{"formula": "tetragonal SrIrGa3", "sg": "I4mm", "xc": "r²SCAN", "heat of formation [eV atom⁻¹]": -0.56}
{"formula": "orthorhombic BaMgPdGa2", "sg": "Imm2", "xc": "r²SCAN", "intensity reflection coefficient at 450 nm [%]": 54, "intensity reflection coefficient at 550 nm [%]": 64, "intensity reflection coefficient at 633 nm [%]": 62, "intensity reflection coefficient at 650 nm [%]": 60}
{"formula": "Zn2MnAl3S8", "sg": "R-3m", "xc": "r²SCAN", "ρ × λ (worst axis) [×10⁻¹⁶ Ω m²]": 122, "current spin polarisation P [%]": 100}
{"formula": "orthorhombic La3Ga11", "sg": "Immm", "xc": "r²SCAN", "colour parameter L*": 84, "redness (a*)": 1, "b*": 1, "colour coordinate C* (CIELAB)": 2}
{"formula": "orthorhombic Rb2LiCl3", "sg": "Cmcm", "xc": "r²SCAN+rVV10", "EFG tensor eigenvalue Vzz for Li [×10²¹ V/m²]": 0.02, "asymmetry parameter of the electric field gradient at Li": 0.37, "modulus of the lithium nuclear quadrupole coupling e²Qq/h [MHz]": 0.019, "highest ν_NQR(Li) [MHz]": 0.010}
{"formula": "tetragonal CoNi2Pd", "sg": "P4/mmm", "xc": "r²SCAN", "modulus of the nickel nuclear quadrupole coupling e²Qq/h [MHz]": 2.96, "highest ν_NQR(Ni) [MHz]": 1.48, "EFG tensor eigenvalue Vzz for Pd [×10²¹ V/m²]": 1.54, "asymmetry parameter of the electric field gradient at Pd": 0.00, "modulus of the palladium nuclear quadrupole coupling e²Qq/h [MHz]": 24.6, "highest ν_NQR(Pd) [MHz]": 7.37}
{"formula": "tetragonal Eu2ZnSi2O7", "sg": "P-421m", "xc": "r²SCAN", "ωp [eV]": 0.35, "square root of the mean-square Fermi velocity [×10⁵ m/s]": 1.38, "smallest principal plasma frequency [eV]": 0.33, "highest plasma frequency ωp in any direction [eV]": 0.36, "current spin polarisation P [%]": 99}
{"formula": "monoclinic Ni(NH3)2C2O4", "sg": "C2/c", "xc": "r²SCAN+U+rVV10", "46 component of the elastic stiffness tensor in Voigt notation [GPa]": -5.9}
{"formula": "orthorhombic LiAgNiF4", "sg": "Imma", "xc": "r²SCAN+U", "Bader volume averaged over Li sites [Å³]": 3.2, "Bader volume averaged over Ag sites [Å³]": 20.3, "Bader volume averaged over Ni sites [Å³]": 9.2, "Bader volume averaged over F sites [Å³]": 13.7}
{"formula": "orthorhombic Ta6Mo5Ni", "sg": "Immm", "xc": "r²SCAN", "ρ × λ (worst axis) [×10⁻¹⁶ Ω m²]": 15.0}
{"formula": "CdZnO2", "sg": "Pna21", "xc": "r²SCAN", "hole effective mass along a [m_0]": 1.5, "m*h,b [m_0]": 1.6, "hole mass parallel to the c-axis [m_0]": 2.6}
{"formula": "rhombohedral TlY3O6", "sg": "R-3", "xc": "r²SCAN", "cell volume per atom [Å3/atom]": 15.0}
{"formula": "monoclinic Co2F5", "sg": "Cc", "xc": "r²SCAN+U", "me* (DOS) [m_0]": 27, "effective conduction band density of states (300 K) [cm^-3]": 3.5e+21, "energy distance to the next-lowest conduction band with the same spin orientation [eV]": 0.16, "effective mass of a hole (m*h) [m_0]": 22, "density of states effective mass of holes [m_0]": 16, "effective density of states in the valence band at room temperature [cm^-3]": 1.6e+21}
{"formula": "triclinic C10H7CuN7O", "sg": "P-1", "xc": "r²SCAN+rVV10", "energy above the convex hull [meV atom⁻¹]": 313, "energy of cohesion [eV atom⁻¹]": 5.09, "density [g/cc]": 1.85}
{"formula": "Na2MgMn2O6", "sg": "C2/m", "xc": "r²SCAN+U", "mh at 4° to [100] [m_0]": 3.0, "m*h,b [m_0]": 4.5, "valence-band hole effective mass at an angle of 4° to the reciprocal axis c* [m_0]": 7.9}
{"formula": "La2MgCoO6", "sg": "R-3", "xc": "HSE06", "calculated band gap [eV]": 2.85}
{"formula": "Mg8Au3Sn2", "sg": "Cmmm", "xc": "r²SCAN", "ωp [eV]": 4.12, "square root of the mean-square Fermi velocity [×10⁵ m/s]": 7.94, "bulk resistivity × electron mean free path [×10⁻¹⁶ Ω m²]": 24.0, "smallest principal plasma frequency [eV]": 3.46, "highest plasma frequency ωp in any direction [eV]": 4.44, "ρλ along the most favorable axis [×10⁻¹⁶ Ω m²]": 20.5}
{"formula": "rhombohedral Y2NiZn16", "sg": "R3m", "xc": "r²SCAN", "intensity reflection coefficient at 450 nm [%]": 61, "intensity reflection coefficient at 550 nm [%]": 54, "intensity reflection coefficient at 633 nm [%]": 58, "intensity reflection coefficient at 650 nm [%]": 58}
{"formula": "tetragonal LaRh2Al2", "sg": "I4/mmm", "xc": "r²SCAN", "EFG tensor eigenvalue Vzz for Al [×10²¹ V/m²]": -0.32, "asymmetry parameter of the electric field gradient at Al": 0.00, "modulus of the aluminum nuclear quadrupole coupling e²Qq/h [MHz]": 1.13, "highest ν_NQR(Al) [MHz]": 0.339}
{"formula": "K3Ce3InS8", "sg": "R-3m", "xc": "HSE06", "largest absolute integrated magnetization in any Ce atomic sphere [Bohr magnetons]": 0.98}
{"formula": "orthorhombic tellurium dioxide", "sg": "Fdd2", "xc": "HSE06", "calculated min. direct gap [eV]": 5.18, "calculated energy gap including spin-orbit interaction [eV]": 4.35, "calculated minimum vertical band gap in the presence of SOC [eV]": 4.95, "expt.": "TeO2 (alpha-TeO2 (paratellurite), P41212): smallest direct gap 3.79 eV (powder, diffuse reflectance spectroscopy); TeO2 (amorphous): optical gap 3.79 eV (UV optical absorption)"}
{"formula": "tetragonal V3PdAg", "sg": "I4mm", "xc": "r²SCAN", "remark": "metallic, and in good metals electrons carry most of the heat", "ratio of bulk to shear moduli (K/G)": 2.86, "longitudinal sound velocity vL [km/s]": 4.93, "shear wave velocity [km/s]": 2.41, "mean sound velocity vm [km/s]": 2.70, "ΘD [K]": 329, "theoretical minimum κL [W/mK]": 0.90}
{"formula": "TiAgZn", "sg": "P4/nmm", "xc": "r²SCAN", "mean Bader effective charge QB of Ti [e]": 0.49, "mean Bader effective charge QB of Ag [e]": -0.14, "mean Bader effective charge QB of Zn [e]": -0.35}
{"formula": "monoclinic HgZn2Br6", "sg": "C2/c", "xc": "r²SCAN+rVV10", "cell volume per atom [Å3/atom]": 29.6}